DFT results

Compound  Space group  System  Method  Calculated bandgap energy [eV]  lab value
Ag2Li2MoO4  No. 12  on the lattice of Na2Li2MoO4  N12  0.00  -
LiZr3C2  No. 194  on the lattice of MgZr3C2  GGA-PBEsol  0.00  -
MgLaCu2  No. 225  -  HISS  0.00  -
Al6PSb5  No. 47  at 4.5 GPa  HSE  0.00  -
Sr2GeO4  P21/c  -  SCAN  4.37  -
CePtSi  No. 194  -  HSE  0.21  CePtSi (I41md): band gap 0 eV (a metal, no gap)
C7H6N2O8  No. 5  -  HSE06+D3(BJ)  3.35  -
Ca2BiInS5  No. 36  at 6 GPa  N12  1.71  -